{"compound": "CoAl2O4 spinel", "system": "+3.6% isotropic strain within the (001) plane", "method": "PET-OMat-S (machine-learned potential)", "V/N [Å3/atom]": 10.0}
{"compound": "Hf2 O8 V1 W1", "space_group": "C2/m, No. 12", "system": "-1% isotropic strain within the (001) plane", "method": "MACE-MPA-0 (machine-learned potential)", "V/N [Å3/atom]": 12.2}
{"compound": "ordered Ta0.5Nb0.5N", "space_group": "P3m1, No. 156", "system": "under 20 GPa pressure", "method": "GGA-PBEsol", "V/N [Å3/atom]": 11.9}
{"compound": "Li4NbO4", "space_group": "I4/m", "method": "PET-OMAD-S (machine-learned potential)", "V/N [Å3/atom]": 10.6}
{"compound": "wurtzite ZnS", "space_group": "P63mc", "method": "PBEsol+U", "V/N [Å3/atom]": 18.4, "experiment": "volume 19.81 Å³/atom (diffraction)"}
{"compound": "CoNiCu", "space_group": "Imm2", "method": "SevenNet-l3i5 (machine-learned potential)", "V/N [Å3/atom]": 10.9}
{"compound": "ordered In0.5Al0.5As0.5Sb0.5", "space_group": "R3m, No. 160", "method": "SevenNet-l3i5 (machine-learned potential)", "V/N [Å3/atom]": 29.9}
{"compound": "hexagonal WSi2", "method": "r²SCAN", "V/N [Å3/atom]": 13.3, "experiment": "WSi2 (I4/mmm): volume 13.48 Å³/atom (diffraction)"}
{"compound": "TaPtS4", "space_group": "C2/m", "system": "at 1 GPa", "method": "optB88-vdW", "V/N [Å3/atom]": 19.7}
{"compound": "B2 Cd1 Hf1 O6", "space_group": "R-3, No. 148", "system": "+0.8% isotropic strain within the (0001) plane", "method": "GGA-PBEsol", "V/N [Å3/atom]": 10.9}
{"compound": "O5 Pb1 Se2", "space_group": "P21/c, No. 14", "system": "-1.5% uniaxial strain parallel to [010]", "method": "r²SCAN", "V/N [Å3/atom]": 15.8, "experiment": "unstrained O5 Pb1 Se2 (P21/c): volume 15.58 Å³/atom (295 K, diffraction)"}
{"compound": "Al2 N1 P1", "space_group": "P-4m2, No. 115", "method": "GGA-PBEsol", "V/N [Å3/atom]": 14.7}